Simulation summary

Experimentally, NiO (Fm-3m) has an ordered moment of 1.9 μB (for Ni).
Q: What does optB88-vdW give for rock-salt nickel monoxide?
A: The spin moment of nickel is 1.35 Bohr magnetons.

Q: What does vdW-DF-cx give for 1T-ZrSe2 in P-3m1 (remark: without LO-TO splitting)?
A: The highest Γ-point phonon frequency is 248 cm-1.

In experiments on TiNi (Pm-3m), the C44 is 40 GPa (B2).
Task: estimate the RPBE result for B2 TiNi in Pm-3m.
Answer: elastic stiffness constant C33 170 GPa, elastic stiffness constant C44 47.1 GPa and elastic stiffness constant C66 47.1 GPa

Task: estimate the PBE0 result for orthorhombic ThBa3Se7 in #44.
Answer: computed electronic band gap 2.56 eV

Experiment gives YB6 (Pm-3m) a bulk modulus of 165.9 GPa (cubic CaB6-type, 300 K, synchrotron X-ray diffraction in diamond anvil cell).
Q: What does B3LYP give for cubic yttrium hexaboride in #221?
A: The compression modulus is 175 GPa.

Task: estimate the r2SCAN meta-GGA result for BSb in F-43m.
Answer: formation energy from the elements 0.30 eV/atom

Task: estimate the BLYP result for hexagonal Ti5Ge3 in #193.
Answer: net spin moment 0.00 Bohr magnetons per atom

In the lab, AlN (P63mc) shows a bulk modulus of 210 GPa (wurtzite, derived from measured elastic constants).
Q: What does DFT (PBE) give for wurtzite AlN in P63mc?
A: The compression modulus is 193 GPa.

When EuK2GeSe5 (P21/c) is measured, the band gap is 1.84 eV (monoclinic).
Q: What does r²SCAN+D4 give for monoclinic EuK2GeSe5 in #14?
A: The computed direct band gap is 0.29 eV.

When Be2BO4H (Pbca) is measured, the volume is 8.26 Å³/atom (diffraction).
Task: estimate the PBE+D3 result for orthorhombic Be2BO4H in #61.
Answer: cell volume per atom 8.2 Å³ per atom

Task: estimate the HSE06 with spin-orbit coupling result for triclinic niobium(V) bromide in #2 (based on the r²SCAN-rVV10 crystal structure).
Answer: computed direct band gap 2.36 eV

Task: estimate the vdW-DF2 result for cubic La3S4 in #220.
Answer: elastic stiffness constant C33 79.4 GPa, elastic stiffness constant C44 17.5 GPa and elastic stiffness constant C66 17.5 GPa